Compound & Symmetry & Case & Theory & Remark & Result & measured \\
\hline
BaAu$_2$SnSe$_4$ (barium gold tin selenide) & I222 & - & PBE & - & calculated band gap 0.8 eV & - \\
MnCrCl4 & Fdd2 & - & r2SCAN & - & volume 22 Å³ per atom & - \\
Y$_2$HfO$_5$ (yttrium hafnium oxide) & C2/m & - & HSE06 & - & formation energy -3.6 eV per atom & - \\
KCuS$_2$ (potassium copper sulfide) & Cmcm & spin-unpolarized & r2SCAN & - & volume 28 Å³ per atom & - \\
Co$_2$F$_7$ (cobalt fluoride) & P$\bar{1}$ & - & r2SCAN & the magnetic order is undecided & magnetic moment 0.0 μB per atom & - \\
TlLuS2 & R-3m & - & r²SCAN+rVV10 & - & shear modulus 33 GPa; Young's modulus 82 GPa & - \\
K$_3$MnFeS$_4$ (potassium manganese iron sulfide) & P2$_1$2$_1$2$_1$ & - & r²SCAN+rVV10 & - & density 2.65 g/cm³; energy above competing phases -43 meV/atom; cohesive energy 3.86 eV/atom & - \\
PdGa & P213 & - & r2SCAN & - & formation energy -0.7 eV per atom & formation enthalpy = -0.742 eV per atom (give or take 0.024, by high-temperature direct synthesis calorimetry) \\
double perovskite La$_2$CuIrO$_6$ & P2$_1$/c & - & r2SCAN & - & density 8.32 g/cm³; energy above competing phases 17 meV/atom; cohesive energy 5.89 eV/atom; states at Fermi level 0.19 per eV per atom & - \\
KAgF$_4$ (potassium silver fluoride) & I4/mcm & - & PBE & - & magnetic moment 0.0 μB per atom & - \\
Mn$_2$CuGe (manganese copper germanide) & P4/mmm & - & r2SCAN & - & density 7.37 g/cm³; cohesive energy 3.65 eV/atom; states at Fermi level 0.568 per eV per atom & - \\
intermetallic LuRh$_4$Zn$_3$ & Im$\bar{3}$m & - & r2SCAN & - & density 11.20 g/cm³; cohesive energy 4.40 eV/atom; states at Fermi level 0.40 per eV per atom & - \\
Cu$_2$ZnTiSe$_4$ (copper zinc titanium selenide) & I$\bar{4}$ & - & r2SCAN & - & calculated band gap 0.8 eV & - \\
Ra3SnO4(O2) & Pmmm & - & HSE06 & - & magnetic moment 0.0 μB per atom & - \\
K$_3$Mn$_2$P$_2$F & P4/nmm & - & r2SCAN & - & formation energy -1.2 eV per atom & - \\
intermetallic CaRh$_2$Al$_2$ & P$\bar{3}$m1 & - & PBE & - & volume 20 Å³ per atom & - \\
Ba2NbSbO6 & R3 & - & r2SCAN & - & magnetic moment 0.0 μB per atom & - \\
intermetallic Na$_{11}$Bi$_4$ & Pm & - & r2SCAN & - & density 3.74 g/cm³; cohesive energy 1.85 eV/atom; states at Fermi level 0.55 per eV per atom & - \\
Li2WO4 & C2/c & - & HSE06 & - & calculated band gap 6.6 eV & Li2WO4 (R-3): optical gap = 3.5 eV (indirect allowed Tauc fit, UV-Vis Kubelka-Munk Tauc plot) \\
Mg$_3$CoO$_4$ (magnesium cobalt oxide) & Pm$\bar{3}$m & - & r²SCAN+U & - & density 4.33 g/cm³; energy above competing phases -3 meV/atom & - \\
orthorhombic YCrO$_3$ & - & - & r2SCAN & - & magnetic moment 0.0 μB per atom & - \\
ScMn$_6$Zn$_2$Ge$_4$ (scandium manganese zinc germanide) & P6/mmm & - & r2SCAN & - & magnetic moment 0.0 μB per atom & - \\
KCuO2 & Pmmm & - & r²SCAN+rVV10 & - & volume 14 Å³ per atom & KCuO2 (Cmcm): volume = 17.33 Å³/atom (diffraction) \\
BaSn$_2$As$_2$ (barium tin arsenide) & R$\bar{3}$m & - & r²SCAN+rVV10 & - & magnetic moment 0.0 μB per atom & - \\